Computed values

We ran GGA-PBEsol on tetragonal Sc<sub>5</sub>Sb<sub>4</sub>Se (space group I4/m, No. 87) and found that its incompressibility is 75 GPa.
When TiAl3 (I4/mmm) is measured, the bulk modulus is 97 GPa (ultrasonic pulse echo). We ran HSE06 hybrid DFT on L12 titanium trialuminide (space group Pm-3m, No. 221) and found that its incompressibility is 115 GPa.